Co2Te3O8 (C2/c)
functional: PBEsol+U, on the structure from r2SCAN+U, of the electrons alone, at long wavelengths
birefringence: 0.237
refractive index: 2.166

Ca2Si5N8 (Cc)
functional: r2SCAN+rVV10
volume: 11.9 Å³/atom

cubic In2Ge2O7
functional: AMSET without the carriers' screening of phonons (r2SCAN's bands fitted to HSE06's, with spin-orbit coupling)
mobility of electrons at 900 K by AMSET: 18 cm²/(V s)
peak power factor with electrons at 900 K by AMSET: 2.3 μW/(cm K²)
Seebeck coefficient with 10¹⁹ electrons per cm³ at 900 K by AMSET: -247 μV/K
peak figure of merit with electrons at 900 K for an assumed lattice: 0.17
mobility of electrons at 900 K by AMSET along the second-best axis: 18 cm²/(V s)
rate at which polar phonons scatter electrons in the pure crystal at 900 K: 367.8 per ps

K3ScB2O6 (Pnnm, #58)
functional: r2SCAN0
formation energy: -2.70 eV/atom

Sr2SF2 (P-3m1, #164), (01-12) slab
functional: r²SCAN
surface energy: 0.54 J/m2

BaBe2B2O6 (Fddd, #70)
functional: Boltzmann equation in r2SCAN
share of the lattice thermal conductivity that is tunnelling between modes at 300 K by the Boltzmann equation in r2SCAN: 12.77 %
mean width of the phonons, as a share of their frequency, in r2SCAN at 300 K: 2.2 %
mean lattice thermal conductivity at 300 K by the Boltzmann equation in r2SCAN: 4.37 W/(m K)

V2Zr2C3 (C2/m, #12), (001) slab
functional: r²SCAN
surface energy: 2.38 J/m2

Sr2ZnGe2O7 (P-421m)
functional: HSE06 with spin-orbit coupling
calculated band gap: 5.02 eV
observed: band gap = 4.31 eV (powder, 295 K, diffuse reflectance)